We ran HSE06 on PdAg2Au2 (space group Pmmm) (1 + 1 superlattice) and found that its density of states within about 0.4 eV of the Fermi energy is 0.256 states/eV per atom.

When MnSeS (space group P3m1) (3 + 3 superlattice) is calculated with mBEEF, the density of states within about 0.4 eV of the Fermi energy is 0.234 states/eV per atom, the spin polarisation of the electronic states near the Fermi level is 64.56 % and the largest local spin magnetic moment μ_spin is 3.349 μ_B.

When SiGeSe2S2 (space group P21, No. 4) ((2+2) SL) is calculated with MS-PBEl, the average electron effective mass is 1.12 m_0.

When Li2MnBr2Cl2 (space group Cmmm) (1 + 1 superlattice) is calculated with HSE06, the net magnetization is 0.7 Bohr magnetons per atom.

When Pb4Cd2Se3S3 (space group Pmmm) (1 + 1 superlattice) is calculated with PET-OMAD-S (machine-learned potential), the Hill-averaged shear modulus G_H is 21.48 GPa, the VRH Young's modulus is 57.36 GPa, the polycrystalline Poisson's ratio ν (Hill average) is 0.335, the aggregate compressional wave velocity V_P is 3.362 km s⁻¹, the v_t (polycrystal) is 1.674 km s⁻¹ and the θ_D^el is 191.2 K.

We ran r2SCAN on L12 Pt3Sn (space group Pm-3m, No. 221) and found that its formation enthalpy is -0.4 eV/atom. Experiment gives it a formation enthalpy of -200 kJ/mol, or -0.52 eV per atom (give or take 0.022, at 298 K, by direct calorimetry).

When LaMn2 (space group Fd-3m) is calculated with LDA (remark: not the ground state), the calculated E_gap is 0.0 eV.

When Hg2Ge2SeS (space group P21/m, No. 11) ((2+2) SL) is calculated with PBEsol (remark: doubtful: the cells may differ in a second way, such as a distortion that only some of them made, so their differences needn't come from the stated change), the mean bond length at the Se site for 4-fold coordination is 2.691 Å.

When a 2D sheet of BSe (boron monoselenide) (2L, parallel, top-layer Se over bottom-layer B) is calculated with LDA, the electron affinity is 3.4 eV.

When Fe4CoIr7 (space group Cmmm, No. 65) is calculated with HSE06 (remark: not the ground state), the density of states within about 0.4 eV of the Fermi energy is 0.578 states/eV per atom, the spin polarisation of the electronic states near the Fermi level is -3.71 % and the largest local spin magnetic moment μ_spin is 3.392 μ_B.

When LaYMgAl (space group P4mm, No. 99) is calculated with r2SCAN, the density of states within about 0.4 eV of the Fermi energy is 0.675 states/eV per atom.

When USb2O6 (space group C2/m, No. 12) is calculated with r2SCAN+D3(BJ), the harmonic mean of the directional hole effective masses is 0.944 m_0.

When GaVO4 (gallium vanadate) (space group I-4, No. 82) is calculated with MS0, the median photon energy of the optical transitions is 6.709 eV.

We ran PET-OMat-S (machine-learned potential) on Ta6FeRu (space group C2/m, No. 12) ((2+2) SL) and found that its formation enthalpy is -0.1 eV/atom.

When Ca4AgAuN2 (space group C2/m) (2 + 2 superlattice) is calculated with SG4, the mean atomic volume is 19 A^3/atom.

When MgSnSbAs (space group Cc, No. 9) is calculated with r2SCAN, the formation enthalpy is -0.3 eV/atom.